DFT results

LaCu (Pm-3m), same cell size and shape as LaAg by PET-OMAD-S (machine-learned potential) => longitudinal wave velocity of the polycrystalline aggregate 2.821 km s⁻¹, aggregate shear-wave velocity VS 1.344 km s⁻¹, ΘD (elastic) 150.6 K
WMo3Ni2Pt2 (Pmm2) by PET-OMat-S (machine-learned potential) => Hill shear modulus 98.97 GPa, Hill Young's modulus EH 262.2 GPa
R8 germanium by PET-MAD-S 1.6 (machine-learned potential) => volume 21 Å³/atom; vs measured: Ge (Fd-3m): volume = 22.64 Å³/atom (298 K, diffraction)
BaCdSe2 (R-3m), under 6 GPa pressure by revPBE => theoretical smallest direct gap 1.485 eV
SnGeSi (Imma) by PBEsol => formation energy 0.1 eV/atom
In2S3 (R-3m) by PET-MAD-S 1.6+D3(BJ) (machine-learned potential) => volume 22 Å³/atom; vs measured: In2S3 (R-3c): volume = 21.83 Å³/atom (diffraction)
CdZnSSe (P3m1) by PBE => direction-averaged hole mass mh (harmonic mean) 0.259 mₑ
In2GeSiO7 (Cm), -2% uniaxial strain along [010] by PBEsol => volume 12 Å³/atom
Na2TaNbO6 (R3), (0001) in-plane biaxial strain of +1.5% by PET-OMat-S (machine-learned potential) => strain energy per atom 5.071 meV/atom, average in-plane stress (σxx + σyy)/2 (tensile > 0) 3.941 GPa
Mn4Ga3Al (Pmmm) by rev-vdW-DF2 => electronic DOS in a window of about ±0.2 eV centered on the Fermi energy 0.489 states/eV per atom, spin polarisation in the vicinity of the Fermi level -27.43 %, largest on-site spin moment 2.348 μ_B
antifluorite potassium hexachlororhenate (Fm-3m) by PBE => largest on-site spin moment 2.310 μ_B; vs measured: ordered moment = 2.6 μB (for Re, 4.2 K)
Pd3Ni3GeSi2 (P-6), ε_biax = +2.4% in the (0001) plane, all other strains zero by r2SCAN => theoretical E_gap 0.0 eV
α-pentatantalum trisilicide (I4/mcm), (001) in-plane biaxial strain of -0.8% by r2SCAN => volume 16 Å³/atom; vs measured: unstrained Ta5Si3 (I4/mcm): volume = 15.44 Å³/atom (diffraction)
SnGe2SiO8 (Cmmm), -1.5% [100] uniaxial strain by PBEsol => strain energy per atom 3.091 meV/atom, uniaxial stress (tension positive) -6.430 GPa
NbW2C2N (P3m1), (0001) in-plane biaxial strain of +2% by PET-OMat-S (machine-learned potential) => volume 11 Å³/atom
SrCaHf2O6 (I-42m) by r2SCAN+rVV10 => direction-averaged hole mass mh (harmonic mean) 1.086 mₑ
Si2SeCTe5 (P3m1) by LDA => theoretical E_gap 0.0 eV
Bi2Cr2Al2O9 (Pbam) by r2SCAN => largest on-site spin moment 2.830 μ_B
MoC (P63/mmc) by revTPSS => theoretical E_gap 0.0 eV; vs measured: MoC (phase not stated): band gap = 0 eV (a metal, no gap)
La2TiCoS6 (Fm-3m) by PBE (remark: doubtful) => net magnetic moment μ 0.1 μB/atom
ZnCdTe2 (P-4m2), +3.6% biaxial strain in the (001) plane by PBE => volume 34 Å³/atom
Co2ZrWO8 (Amm2) by PBEsol (remark: not the ground state; doubtful: it includes the strain energy of another functional's geometry) => formation energy -1.7 eV/atom
ordered ZnSe0.5Te0.5 (R3m), (0001) in-plane biaxial strain of -3% by PET-MAD-S 1.6 (machine-learned potential) => volume 25 Å³/atom
Sr4MnO6 (R-3c) by PBE+U => volume 15 Å³/atom
Na3LiI4 (P-43m) by PET-OMAD-S (machine-learned potential) => bulk modulus B 11 GPa
ZrN (zirconium nitride) (P6_3/mmc), -3% [1-100] uniaxial strain by RPBE (remark: doubtful) => ⟨vF⟩ 4.612 10⁵ m/s
Na2Mn2Nb4O13 (C2/m) by r2SCAN => theoretical Eg sampled on the k-grid (possibly larger than the full-zone gap, set to 0 when less than 0.1 eV) 1.41 eV
Sn3GeS2Se6 (P-3m1), (0001) in-plane biaxial strain of +0.8% by LDA => volume 23 Å³/atom
AlNbAs2Br2, sheet, biaxial in-plane strain ε = -1.6% by PBEsol (remark: doubtful) => EA 4.9 eV
calcite-type indium borate by PBEsol => static k value 10
FeCoF4 (Cmmm), -1.6% uniaxial strain along [010] by PBE => lowest Γ-point phonon frequency excluding acoustic modes (imaginary reported as negative) 78.41 cm-1
ordered Ge0.5Si0.5O2 (Cmmm), -1.2% [100] uniaxial strain by PBEsol (remark: without LO-TO splitting) => maximum zone-center phonon frequency (no LO-TO splitting) 884 cm-1